Calculated properties

LDA predicts that Hf2Au (space group I4/mmm) (under biaxial strain of +1.5% in the (001) plane) has a calculated energy gap of 0.00 eV. HSE gives ZrSn2S3Se3 (space group P3m1) a calculated energy gap of 0.88 eV. LDA gives FePS3 (space group C2/m) (remark: not the ground state) a calculated energy gap of 0.00 eV. r²SCAN gives Nb3V3C4 (space group P4mm) (2.5 GPa) a calculated energy gap of 0.00 eV. rev-vdW-DF2 predicts that Sb (space group R-3m) (started as P21/m) has a calculated energy gap of 0.00 eV. Experimentally, Sb (amorphous) has a band gap of 0.1 eV. optB88-vdW gives NbMoS3Se (space group P3m1) (1.5 GPa) a calculated energy gap of 0.00 eV. r2SCAN+rVV10 gives ScZnInO4 (space group R3m) (under biaxial strain of +1% in the (0001) plane) a calculated energy gap of 2.25 eV. r²SCAN predicts that PdNi3Si4 (space group Pm) (+3.6% uniaxial deformation along [001]) has a calculated energy gap of 0.00 eV. HSE06@PBE gives ordered Ba0.875Ca0.125HfO3 (space group Pm-3m) a calculated energy gap of 5.32 eV. GGA-PBE gives AlTaO4 (space group C2/m) (under biaxial strain of +1.5% in the (001) plane) a calculated energy gap of 4.05 eV. LDA predicts that Mn3Ni3SbP2 (space group P-6) (+2.4% biaxial strain in the (0001) plane) has a calculated energy gap of 0.00 eV. mBJ predicts that AgTlI2 (space group I4/mcm) has a calculated energy gap of 1.99 eV. LDA predicts that Y2Se3 (space group R-3m) (at the lattice parameters of Bi2Se3) has a calculated energy gap of 1.48 eV. PBE0+D3(BJ)+SOC predicts that wurtzite InN (space group P63mc) has a calculated energy gap of 1.35 eV. Experimentally, it has a band gap of 0.7 eV (approximate). HSE06+D3(BJ) gives BiSbSeTe2 (space group P21/m) a calculated energy gap of 0.41 eV. HSE predicts that LaYAl2O6 (space group P-3m1) has a calculated energy gap of 4.99 eV. vdW-DF-cx gives Rh2Au2CSe (space group P4mm) a calculated energy gap of 0.00 eV. GW (G0W0 from PBEsol) gives GaAlO3 (space group R-3) (4.5 GPa) a calculated energy gap of 6.64 eV. As measured, GaAlO3 (alloy, R-3c) has a band gap of 6.45 eV (film, XPS energy-loss onset). HSE predicts that LuTaO4 (space group P-4m2) has a calculated energy gap of 3.86 eV. HSE gives a free-standing 2D crystal of PbSnO2 a calculated energy gap of 3.29 eV. GGA-PBE predicts that Hf2Ni2Sn (space group P4/mbm) (+1% uniaxial deformation along [001]) has a calculated energy gap of 0.00 eV. AM05 predicts that CoTiF6 (space group Fm-3m) (remark: not the ground state) has a calculated energy gap of 0.00 eV. HSE gives YAlO3 (space group R-3c) a calculated energy gap of 6.76 eV. HSE06@PBE predicts that LuYAl2O6 (space group R32) (3 GPa) has a calculated energy gap of 7.23 eV.